[optB88-vdW] rhombohedral ZnPbTe₂ (space group R3m), -1% (0001) biaxial strain (remark: doubtful): electron effective mass = 0.35 m_0
[MVS] monoclinic PbSnCaSrTe₄ (space group P2/m), under uniaxial strain of +1% in the [010] direction: electron effective mass = 0.28 m_0
[DFT-HSE06] tetragonal Ir₅Ta₄P₅ (space group I4̄), pressurized to 4 GPa (remark: doubtful): electron effective mass = 0.49 m_0
[vdW-DF-C09] hexagonal FeN₃O₃Br (space group P6₃mc) (remark: doubtful): electron effective mass = 7.73 m_0
[DFT-r2SCAN] trigonal HgCdBeSe₃ (space group P3m1): electron effective mass = 0.09 m_0
[SCAN] rhombohedral Al₅In₂P₃As₄ (space group R3m), pressurized to 3 GPa: electron effective mass = 0.33 m_0
[GFN1-xTB (tight binding)] MoSe2 (space group P-6m2), at 1 GPa (remark: doubtful: it relaxed to a cell whose proportions differ from the given one's by over 8%): electron effective mass = 0.95 m_0 [experimental value: MoSe2 (1H monolayer, P63/mmc): electron mass 0.8 m_e (monolayer, temperature dependence of Shubnikov-de Haas oscillation amplitude)]
[rSCAN] rhombohedral Ba₂PBr (space group R3̄m): electron effective mass = 0.48 m_0
[rVV10] trigonal ZnCdBa₂O₂S₂ (space group P3m1): electron effective mass = 0.24 m_0
[DFT-r2SCAN] cubic Zn₃BeS₄ (space group P4̄3m): electron effective mass = 0.25 m_0
[MS0] orthorhombic HfO₃ (space group Cmcm), +1% (010) biaxial strain: electron effective mass = 0.96 m_0
[rev-vdW-DF2] monoclinic AlSiTe₃ (space group C2/m): electron effective mass = 0.41 m_0